Calculated properties

Nb4TiCN4 in P-6m2
functional: r2SCAN
resistivity from phonons at 300 K (in the basal plane): 23.75 μΩ cm
resistivity from phonons at 300 K (along c): 499.7 μΩ cm
electron-phonon coupling constant λ: 0.483
electrons' mean free path at 300 K: 5.877 nm

Ti2AlN in P63/mmc
functional: r2SCAN
resistivity from phonons at 300 K (in the basal plane): 16.12 μΩ cm
resistivity from phonons at 300 K (along c): 24.23 μΩ cm
electron-phonon coupling constant λ: 0.280
electrons' mean free path at 300 K: 8.159 nm
experimental value: resistivity 35.002 μΩ cm (MAX phase, polycrystal, conductivity of a pellet), resistivity 39 μΩ cm (295 K)